First-principles data

[GGA-PBE] InAl2P3 [P3m1]: atomic volume = 22.6 Å³ per atom
[GGA-PBEsol] Ba₂ZrSnO₆ [P4/mmm], at 8 GPa, started as P4/mmm: atomic volume = 13.7 Å³ per atom
[PET-MAD-S 1.6 (machine-learned potential)] YScN₂ [P3m1], +2% biaxial strain in the (0001) plane: E_strain = 11.91 meV atom⁻¹, mean in-plane stress σ∥ (positive = tensile) = 7.114 GPa
[PET-OMat-S (machine-learned potential)] TiMoN₂ [P3̄m1]: C44 = 210.7 GPa, Poisson's ratio (Voigt–Reuss–Hill average) = 0.247, longitudinal wave velocity of the polycrystalline aggregate = 8.678 km/s, polycrystalline shear wave velocity = 5.032 km/s, θD from elastic constants = 773.9 K
[rVV10] molybdomenite (PbSeO₃) (remark: without LO-TO splitting): highest-frequency Γ mode without LO–TO splitting = 725 cm⁻¹
[r²SCAN] TaMoC₂ [P4/mmm]: θD from elastic constants = 633.2 K
[GGA-PBE] ZnSnCSe [I2₁2₁2₁], +1.5% uniaxial strain along [010]: longest C–X distance (X = first-shell neighbor) = 2.187 Å, mean lateral strain ε_lat = -0.548 %
[GW (G₀W₀@PBE)] Hf₃S₄Se₂ [P3̄m1], +2% biaxial strain in the (0001) plane: calculated band gap = 1.19 eV
[r²SCAN] GeSi5 [P3m1]: arithmetic mean of the Voigt and Reuss shear moduli = 67.08 GPa, Young's modulus (Voigt–Reuss–Hill average) = 162.2 GPa, C11 = 190.3 GPa, C12 = 49.15 GPa, C13 = 39.35 GPa
[GGA-PBEsol] MgCo₆Ga₆ [P6/mmm]: atomic volume = 12.8 Å³ per atom
[rev-vdW-DF2] Ti2S3Se [P3m1] (remark: doubtful): N(E) within ~0.2 eV of EF = 0.205 states/eV per atom
[GGA-PBE] TiSi3O8 [C2] (remark: doubtful): directional harmonic mean hole mass ⟨1/mh*⟩⁻¹ = 2.397 m_0
[PBEsol+U+D3(BJ)-ATM] ordered Hf₀.₅Ti₀.₅Se₂ [P2₁/m]: min. optical phonon freq. at Γ (imag. as negative) = 44.46 cm⁻¹
[PBE+D3(BJ)] LuIn₂Ga [P4/mmm], +1.6% uniaxial strain along [100] (remark: doubtful): E_strain = 0.975 meV atom⁻¹
[GGA-PBE] Ti₄NbN₅ [C2/m], -1% uniaxial strain along [100]: atomic volume = 9.8 Å³ per atom
[r²SCAN] InBAs₂ [P4̄m2], +1.5% biaxial strain in the (001) plane: min. optical phonon freq. at Γ (imag. as negative) = 85.45 cm⁻¹
[PBE+U] NbTa2O6 [P-3m1]: calculated band gap = 0.00 eV
[PBE+D3(BJ)] defect chalcopyrite CdGa2Te4 [I-4]: atomic volume = 32.2 Å³ per atom; vs measured: volume = 31.32 Å³/atom (diffraction)
[r²SCAN] La₂GeSiO₇ [Cm] (remark: doubtful): directional harmonic mean hole mass ⟨1/mh*⟩⁻¹ = 1.651 m_0
[revTPSS] BaPbZr2O6 [I4mm]: ΔEf = -2.94 eV/atom
[PBE+D3(BJ)] BiYO₂Te [I4mm], +1.6% uniaxial strain along [100]: atomic volume = 19.5 Å³ per atom
[LDA] Ba4Sn3PbO12 [Im-3m]: N(E) within ~0.4 eV of EF = 0.063 states/eV per atom
[GW (G₀W₀@PBE)] ordered Hf₀.₂₅Zr₀.₇₅O₂ [P4̄m2], -2.4% biaxial strain in the (001) plane: calculated Eg^dir = 5.913 eV
[LDA] CeCu3GaAl [P2/m], +2.4% biaxial strain in the (010) plane: longest Al–X distance (X = first-shell neighbor) = 2.664 Å, perpendicular strain ε⊥ along the (010) normal = -1.730 %